Crystal, Space group, Method, Volume per atom [Å^3/atom], experiment
orthorhombic SmThN2Br, No. 63, DFT-r2SCAN, 22.3, -
trigonal calcium yttrium sulfide (Ca2YS3), No. 164, DFT-r2SCAN, 22.2, -
ZnWN2, R3m, r²SCAN+rVV10, 10.4, -
hexagonal zirconium tantalum aluminum carbide (ZrTa2AlC2), No. 194, DFT-r2SCAN, 13.9, -
monoclinic TlSbS2, No. 4, DFT-r2SCAN, 29.9, TlSbS2 (P-1): volume = 26.66 Å³/atom (diffraction)
orthorhombic LiYSeCl2, No. 63, DFT-r2SCAN, 22.0, -
rhombohedral PbZn(BO3)2, No. 148, DFT-HSE06, 10.2, -
La7Sn2Sb5, I4/mmm, r²SCAN+rVV10, 34.9, -
monoclinic rubidium zinc telluride (Rb2ZnTe3), No. 12, r²SCAN+rVV10, 38.1, -
orthorhombic ordered Cs0.75Na0.25Ge, No. 63, DFT-r2SCAN, 40.3, -
tetragonal rubidium rhodium phosphide (RbRhP), No. 129, vdW-DF3-opt2, 27.9, -
tetragonal intermetallic ScZrZn, No. 107, DFT-r2SCAN, 20.3, -
Heusler Ni2HfAl, Fm-3m, DFT-r2SCAN, 13.8, -
tetragonal ordered Mg1.5Hg0.5Pt, No. 123, DFT-r2SCAN, 17.1, -
cubic intermetallic Fe2CoRh, No. 225, DFT-r2SCAN, 12.5, -
trigonal intermetallic LiZn2Al, No. 164, DFT-r2SCAN, 14.9, -
skutterudite RhP3, -, DFT-r2SCAN, 16.2, -
cubic rubidium gallium fluoride (Rb3GaF6), No. 225, DFT-r2SCAN, 18.3, -
RaMg2Sb2, P-3m1, r²SCAN+rVV10, 33.4, -
hexagonal lanthanum vanadium antimonide (La3VSb5), No. 193, r²SCAN+rVV10, 27.5, -
orthorhombic AlPS4, No. 16, optB86b-vdW, 24.9, volume = 23.99 Å³/atom (diffraction)
TlOH, P21, r²SCAN+rVV10, 15.9, -
Na3Sr3GaAs4, P63mc, DFT-r2SCAN, 27.4, volume = 27.33 Å³/atom (diffraction)
orthorhombic NaTiON, No. 57, DFT-r2SCAN, 12.8, -